{"compound": "ZrMoSe2Te2", "space_group": "Pm", "system": "neutral Se-on-Te antisite (3-fold site), 24-atom cell, from the pure elements", "method": "r²SCAN+rVV10", "ΔEf [eV]": -0.7}
{"compound": "epsilon-SnCu₃", "space_group": "Pmmn", "system": "(100) face, t_film = 6.4 Å", "method": "r2SCAN", "WF [eV]": 4.7}
{"compound": "SnGe₃", "space_group": "R3m", "system": "(112̄0) face, 8.3 Å thick hydrogen-passivated film", "method": "PET-OMAD-S (machine-learned potential)", "surface energy referenced to the bulk and molecular H₂ [J/m²]": 0.327}
{"compound": "In3PAsSb", "space_group": "Cm", "system": "(010) surface, 8.9 Å film", "method": "PBE", "E_vac − E_CBM [eV]": 4.0}
{"compound": "Al₅CoW₂", "space_group": "P4/mmm", "system": "Cd_Al defect (next to 8 Al and 4 W), site fraction 1/20", "method": "LDA", "DOS near EF (about ±0.4 eV) [states/eV per atom]": 0.552, "spin polarization around the Fermi energy [%]": -34.91, "total magnetic moment per cell [μB]": 6.937, "max. atomic spin moment ms [μB]": 1.230}
{"compound": "Sn5Ge2Si3", "space_group": "R3m", "method": "GFN1-xTB (tight binding)", "elastic tensor component C44 [GPa]": 15.78, "isotropic Poisson ratio (VRH)": 0.343, "Vickers hardness (empirical model) [GPa]": 2.421}
{"compound": "MgZnTe2", "space_group": "R3m", "system": "(11-20) surface, 4.4 Å film", "method": "HSEsol", "computed lowest direct bandgap [eV]": 3.406}
{"compound": "W2C", "space_group": "Pbcn", "method": "AM05", "computed electronic band gap [eV]": 0.0, "measured": "band gap = 0 eV (orthorhombic, metallic, no gap)"}
{"compound": "ZrGeO₄", "space_group": "I4₁/a", "method": "PBEsol", "V/N [Å³/atom]": 10, "measured": "volume = 10.41 Å³/atom (diffraction)"}
{"compound": "TiHf₃C₄", "space_group": "R3̄m", "system": "(112̄0) face, t_film = 4.8 Å", "method": "LDA", "surface formation energy [J/m²]": 4.1}
{"compound": "ZnI2", "system": "S substituting for I in a sheet, 1 in 24", "method": "PBEsol", "E_vac − E_CBM [eV]": 5.4}
{"compound": "InTaSe₂", "space_group": "P6̄m2", "system": "(112̄0) face, t_film = 6.8 Å", "method": "PBE", "remark": "doubtful: it includes the strain energy of another functional's geometry", "surface formation energy [J/m²]": 0.8}
{"compound": "InCuSeS", "space_group": "Cc", "method": "r2SCAN", "remark": "doubtful: the gap is so narrow that the bands may be inverted", "conduction-band effective mass [m0]": 0.06}
{"compound": "ZnMg₅O₆", "space_group": "Cm", "system": "neutral V_O defect (site 5 of 6), 36-atom supercell", "method": "HSE06", "computed width of the largest electronic gap close to EF [eV]": 2.456, "computed energy separation between the highest filled and lowest empty states [eV]": 2.456}
{"compound": "ZrSSe", "space_group": "Imma", "system": "(110) face, t_film = 5.3 Å", "method": "HSE06@PBE", "valence band maximum below the vacuum level [eV]": 6.3}
{"compound": "BaSrTiSnO6", "space_group": "I-4", "system": "(100) surface, 11.3 Å film", "method": "PBEsol+U", "E_vac − E_CBM [eV]": 3.5}
{"compound": "TlYBr₄", "space_group": "Cmmm", "system": "(010) face, t_film = 15.7 Å", "method": "PBE", "E_vac − E_CBM [eV]": 3.5}
{"compound": "Mo₃W", "space_group": "Cmmm", "system": "(010) face, t_film = 4.5 Å", "method": "PW91", "remark": "doubtful", "DOS near EF (about ±0.2 eV) [states/eV per atom]": 1.147}
{"compound": "SnZr₂GeO₈", "space_group": "I4̄2m", "method": "PBE", "elastic tensor component C33 [GPa]": 262.8, "elastic tensor component C44 [GPa]": 33.18, "maximum zone-centre vibrational frequency of the computational cell [cm-1]": 698.0, "isotropic Poisson ratio (VRH)": 0.352, "longitudinal sound speed in the polycrystalline material [km s⁻¹]": 6.569, "S-wave velocity of the polycrystalline material [km s⁻¹]": 3.135}
{"compound": "ScGaAl2N4", "space_group": "P4mm", "method": "PBE", "remark": "doubtful", "conduction-band effective mass [m0]": 0.24}
{"compound": "YF₃", "space_group": "P3̄m1", "system": "(101̄0) face, t_film = 17.0 Å", "method": "PBEsol", "mean distance to the closest neighbouring atom [angstrom]": 2.215, "slab thickness between the outermost nuclei [angstrom]": 15.77, "separation of the closest pair of atoms [angstrom]": 2.157}
{"compound": "Mo₃CrC₂N₂", "space_group": "P6̄m2", "method": "PBEsol", "E_form [eV atom⁻¹]": -0.4}
{"compound": "HfZrSe4", "space_group": "R-3m", "method": "rev-vdW-DF2", "remark": "doubtful: it includes the strain energy of another functional's geometry", "E_form [eV atom⁻¹]": -1.0}
{"compound": "Cu", "system": "(111) film, about 10 Å thick, with Ni for the outermost Cu", "method": "PBEsol", "mean distance to the closest neighbouring atom [angstrom]": 2.480, "thickness t measured between outermost atomic centres [angstrom]": 8.107, "first-neighbor distance from a substitutional site to the film's host atoms [angstrom]": 2.467}
{"compound": "GeSb₂Te₄", "space_group": "R3̄m", "system": "(101̄1) face, t_film = 11.0 Å", "method": "PBEsol", "mean distance to the closest neighbouring atom [angstrom]": 2.847, "separation of the closest pair of atoms [angstrom]": 2.724}
{"compound": "As₂Se₃", "space_group": "C2/m", "method": "PBE+D3", "computed lowest direct bandgap [eV]": 0.660, "measured": "As2Se3 (phase not stated): smallest direct gap = 2.2 eV (single crystal, optical absorption and photoconduction)"}
{"compound": "cubic AlPt₃", "method": "PBE", "lattice parameter a [angstrom]": 3.917, "measured": "a = 3.876 Å (Cu3Au type)"}
{"compound": "ZnSiBi₂", "space_group": "I4̄2d", "method": "PBE+D3(BJ)", "remark": "doubtful: it includes the strain energy of another functional's geometry", "E_form [eV atom⁻¹]": 0.3}
{"compound": "W₂NbCN₂", "space_group": "P3m1", "system": "neutral V_W defect (next to 3 C and 3 N), pure-element reservoirs, 24-atom supercell", "method": "PBE", "ΔEf [eV]": 2.6}
{"compound": "NbTiCN", "space_group": "P4/mmm", "system": "(110) face, t_film = 4.3 Å", "method": "PBE", "DOS near EF (about ±0.2 eV) [states/eV per atom]": 0.360}
{"compound": "MgZnCd2F8", "space_group": "Immm", "method": "PBEsol", "ρ_calc [g cm⁻³]": 4.862, "mean distance to the closest neighbouring atom [angstrom]": 2.040, "lattice parameter a [angstrom]": 6.549, "b-axis lattice constant [angstrom]": 6.962, "unit cell dimension c [angstrom]": 6.990, "average distance between Mg and its 6 nearest neighbours [angstrom]": 2.018}
{"compound": "AlGaAs₂", "space_group": "P1", "system": "neutral V_As defect (site 4 of 4), pure-element reservoirs, 32-atom supercell", "method": "r2SCAN", "ΔEf [eV]": 4.4}